Simulation summary

AlTi2O5 (Cmcm) by HSE06 → calculated minimum direct energy gap 1.62 eV, D_calc 3.87 g/cm³, energy above the convex hull of competing phases 27 meV per atom
Al2Te4O11 (P21/c) by r2SCANh → calculated minimum direct energy gap 4.04 eV, calculated band gap including spin-orbit coupling 3.92 eV, D_calc 5.07 g/cm³, energy above the convex hull of competing phases 1 meV per atom
SnSi53 (F-43m) by HSE06 → calculated band gap 1.09 eV
Sc3Zr4N8 (P-1) by r2SCAN → enthalpy of formation -1.96 eV per atom
Bi2Sn3Se6 (R-3m), neutral Se vacancy by r2SCAN+rVV10 → M_tot(with vacancy) − M_tot(pristine) 0.00 μ_B
wurtzite CdTe (P63mc) by r2SCAN → enthalpy of formation -0.57 eV per atom [experimental value: CdTe (ZnS type, F-43m): formation enthalpy -24.33 kcal/mol (298 K)]
Hf3MnFe8 (R3m), (0001) surface by r2SCAN → surface energy per unit area 2.38 J m-2
MgZrGa2 (P4/mmm), (111) surface by RPBE (remark: on (111), N next to Mg and Zr, H to Ga and Zr) → dissociative adsorption barrier of gas-phase NH3 (RPBE) 0.50 eV, ΔE‡(NH3* dissociation, RPBE) 1.11 eV, ETS for NH3 dissociation in RPBE 0.5 eV
Cr3Rh7 (C2/m) by r2SCAN → largest atomic magnetic moment 2.77 μ_B, Js 0.00 T, modulus of the electron spin polarization P(EF) 0.00 %, lowest energy among non-FM spin configurations, referenced to FM -77 meV per magnetic atom
HoAsSe (Pnma) by r2SCAN, harmonic → lowest Γ-point optical phonon frequency (r2SCAN, negative if imaginary) 39 1/cm, highest Γ-point phonon frequency without LO-TO splitting (r2SCAN) 196 1/cm, lowest wavenumber of the cell-doubling phonons calculated with r2SCAN (negative if imaginary) 22 1/cm, largest-magnitude imaginary frequency in the r2SCAN phonon spectrum (shown as negative, 0 if none) 0 1/cm, r²SCAN maximum phonon frequency ω_max 229 1/cm, r2SCAN phonon frequency averaged over all modes 136 1/cm
Pd8Ge3 (P-3) by r2SCAN → calculated band gap 0.00 eV
As5Se8 (F-43m), (210)-oriented surface by r2SCAN+rVV10 (remark: perhaps lowered by a distortion) → surface energy per unit area 0.24 J m-2
Y6MoO12 (R-3), start: r²SCAN by GW (G₀W₀@r2SCAN) → calculated band gap 4.30 eV
HgV4O10 (C2/m) by r2SCAN → shear modulus G 34 GPa, elastic modulus 87 GPa
In2Cr3O8 (C2/m) by r2SCAN → enthalpy of formation -2.13 eV per atom
MgIrSi (Pnma), (112)-oriented surface by r2SCAN → surface energy per unit area 1.52 J m-2
BaSi6N8 (Imm2), (110)-oriented surface, atoms: as cut by r2SCAN → depth of the valence band maximum below the vacuum level in semilocal DFT 3.36 eV, χ (semilocal DFT) -0.42 eV
KMgSb (P4/nmm) by r2SCAN → atomic volume 31.9 Å³/atom [experimental value: volume 31.65 Å³/atom (diffraction)]
Tb2Zn2Ga3 (Cmcm) by r2SCAN → shear modulus G 52 GPa, elastic modulus 128 GPa
Lu2SI2 (R-3m) by r2SCAN+rVV10 → elongation of the equilibrium crystal shape 1, equilibrium morphology flatness 4.354, surface area fraction of the dominant form on the equilibrium crystal shape 64 %, weighted surface energy γ̄ (Wulff shape) 0.29 J m-2, energy of formation of a 5 nm nanocrystal -1.601 eV per atom, sphericity Ψ of the equilibrium particle shape 0.66
full-Heusler ScAu2Al by r2SCAN → B0 129 GPa
hexagonal GdInO3 by r2SCAN (remark: the magnetic order is undecided) → largest atomic magnetic moment 6.88 μ_B, Js 0.38 T, lowest energy among non-FM spin configurations, referenced to FM -3 meV per magnetic atom
Rh5HgGa4 (P4/mmm) by r2SCAN → magnetization M 0.00 Bohr magnetons per atom
Lu8Y7MoO18(O2)7 (Cm) by r2SCAN (remark: the magnetic order is undecided) → magnetization M 0.02 Bohr magnetons per atom
DyPd2Ga (Pnma), (101) surface by r2SCAN (remark: on (101), next to Dy and Pd) → DFT-r2SCAN energy of side-by-side H2S dissociation products -2.26 eV
Zr3Fe2Si3 (Cmcm) by r2SCAN (remark: the magnetic order is undecided) → magnetization M 0.52 Bohr magnetons per atom
Cs6CaTe4 (P63mc) by r2SCAN+rVV10 → enthalpy of formation -1.39 eV per atom
Tl2MoO4 (C2) by r2SCAN → electronic dielectric permittivity εel (r2SCAN meta-GGA) 4.50
Sc7Pt2S2 (Imm2) by r2SCAN → shear modulus G 43 GPa, elastic modulus 112 GPa
Sc3ZnO (Pm-3m), (110)-oriented surface by r2SCAN → surface energy per unit area 1.66 J m-2
Y3Pt4Si4 (Immm), (107) surface by r2SCAN → electron work function 4.07 eV
CaCrSi2O6 (C2/c) by r2SCAN → calculated minimum direct energy gap 1.01 eV